Simulation summary

r²SCAN predicts that InGa4BP6 (P3m1) has a lowest optical phonon at the zone centre (negative if imaginary) of 46.68 cm⁻¹, a mean lattice thermal conductivity at 300 K of 8.332 W/(m K), a lattice thermal conductivity across the c axis at 300 K of 8.584 W/(m K) and a mean lattice thermal conductivity at 300 K with a single isotope of each element of 8.492 W/(m K).
BEEF-vdW predicts that ScSb2S4Br (C2/m) has a hole mass (harmonic mean over directions) of 0.584 m_e, a shear modulus (Hill average) of 17.37 GPa, a Young's modulus (Hill average) of 42.58 GPa, a Poisson's ratio (Hill average) of 0.226 and a longitudinal speed of sound in a polycrystal of 3.506 km/s.
BLYP predicts that SrCa2Cd (P4mm, No. 99) has a resistivity times mean free path, ρλ (along c) of 18.56 10⁻¹⁶ Ω m².
TM gives La5Ga (Cmmm) a density of states within about 0.2 eV of the Fermi level of 1.290 states/eV per atom.
r²SCAN predicts that CaNiOS (Cmc21) has a formation energy of -1.67 eV per atom.
GGA-PBEsol gives Al3BN2P2 (P-4m2) (+2.4% biaxial strain in the (001) plane) (remark: without LO-TO splitting) a highest zone-center phonon frequency of 692 cm⁻¹.
r²SCAN predicts that Ag2SnGeBr6 (R3) (-1.5% uniaxial strain along [0001]) has an energy relative to the unstrained cell of 0.212 meV/atom and a uniaxial stress, positive in tension of -0.136 GPa.
r²SCAN predicts that Ba2Mg4Se5S (C2, No. 5) has a formation energy of -1.77 eV per atom.
r2SCAN+D3(BJ) gives BeTe (F-43m) (+2.4% biaxial strain in the (110) plane) a volume of 23.0 Å³ per atom.
optB86b-vdW predicts that SrInN (P4/nmm, No. 129) has a volume of 20.7 Å³ per atom.
GGA-PBEsol predicts that ZrVC2 (P63/mmc, No. 194) has a resistivity at 300 K of 14.9 μΩ cm.
GGA-PBEsol predicts that LaAuSi (I-4m2) has a resistivity at 300 K of 82.8 μΩ cm.
PET-OMAD-S (machine-learned potential) gives VPdNi2Ge2 (P4mm, No. 99) (at p = 10 GPa) (remark: without LO-TO splitting) a highest zone-center phonon frequency of 327 cm⁻¹.
SevenNet-0+D3(BJ) (machine-learned potential) gives O1-nickel(IV) oxide (P-3m1, No. 164) (-1.6% uniaxial strain parallel to [1-100]) a lowest optical phonon at the zone centre (negative if imaginary) of 363.9 cm⁻¹.
LDA gives Zn2GaAl3O8 (R-3m) (+2.4% biaxial strain in the (0001) plane) a theoretical band gap of 3.19 eV.
r²SCAN gives La2PtZnSi2 (P-6m2, No. 187) a volume of 22.6 Å³ per atom.
PET-OMat-S (machine-learned potential) gives HfTiIr2 (Imma) a volume of 16.4 Å³ per atom.
optB86b-vdW predicts that sodium hexachloroplumbate(IV) (P-3m1, No. 164) (remark: doubtful: it relaxed to a cell whose proportions differ from the given one's by over 8%) has a hole mass (harmonic mean over directions) of 1.563 m_e.
vdW-DF-C09 predicts that BaAgAuF6 (C2) (+6.75% shear strain between [001] and [010]) has an energy relative to the unstrained cell of -0.411 meV/atom and a shear stress of -0.088 GPa.
vdW-DF2 predicts that Pt2Cu2InSn (I4mm, No. 107) has a formation energy of -0.26 eV per atom.
HSE06+D3 predicts that H2As2ZrO6 (P-3m1, No. 164) (in the H2P2ZrO6 lattice) has a lowest optical phonon at the zone centre (negative if imaginary) of -149.3 cm⁻¹.
r²SCAN gives KRhF6 (R-3, No. 148) (remark: without LO-TO splitting) a highest zone-center phonon frequency of 640 cm⁻¹.
GGA-PBEsol predicts that Ca2Cu4Te3Se (Cm, No. 8) (at p = 6 GPa) has a theoretical smallest direct gap of 0.417 eV.
r²SCAN predicts that hexagonal LiO (P63/mmc) (+1% biaxial strain in the (11-20) plane) has a lattice constant a of 3.132 Å, a lattice constant c of 7.671 Å, a density of 2.354 g/cm³, a mean distance to the nearest neighbour of 1.786 Å, a shortest distance from O to its first shell of neighbours of 1.530 Å and a longest distance from O to its first shell of neighbours of 1.530 Å. In the lab, unstrained LiO (P63/mmc) shows a density of 2.31 g/cm³. In the lab, unstrained LiO (P63/mmc) shows a = 3.183, c = 7.726 Å (diffraction).